Simulation summary

With TASK, we obtain for Nb5Ru (Cmmm) (+4.5% shear strain between [001] and [100]) a theoretical E_gap of 0.00 eV.
With DFT (r2SCAN), we obtain for Sc3RhGaAl2SnGe (#44) a theoretical E_gap of 0.00 eV.
Calculations on Li2O8IBr (#119) with DD-r2SCANH yield a theoretical E_gap of 6.66 eV.
Calculations on barium cobalt oxide (BaCoO2) (#67) (biaxial ε_∥ = -1.5%, (010) plane) with PBEsol+DMFT yield a theoretical E_gap of 2.77 eV.
Calculations on the Be-Hf compound Be2Hf (#191) with HSE12s yield a theoretical E_gap of 0.00 eV.
Calculations on Cs2TlPO4 (#44) with GW (G0W0@r2SCAN) yield a theoretical E_gap of 5.46 eV.
With DFT-PBEsol, we obtain for yttrium antimonide (YSb2) (#129) (same cell size and shape as USb2) a theoretical E_gap of 0.00 eV.
With hybrid DFT (HSE06), we obtain for YAl3B4O12 (#155) (pressure: 16 GPa) a theoretical E_gap of 7.56 eV. As measured, YAl3B4O12 (R32) at ambient pressure has an optical gap of 7.29 eV (vacuum-ultraviolet transmission cutoff).
With r2SCAN+rVV10+SOC, we obtain for C5RuSe5 (#15) (pressure: 2 GPa) a theoretical E_gap of 1.06 eV.
Calculations on nickel cobalt hafnium oxide (NiCo2HfO6) (#146) with DFT (r2SCAN) (remark: doubtful: the run may have ended in a false, metastable or unconverged electronic or spin state) yield a theoretical E_gap of 0.00 eV.
With SCAN, we obtain for the Ca-Sc-Pt compound CaSc2Pt3 (#123) (+3% uniaxial deformation along [001]) a theoretical E_gap of 0.00 eV.
With DFT-PBEsol, we obtain for lead tantalum titanium oxide (Pb3TaTi2O9) (#164) a theoretical E_gap of 0.00 eV.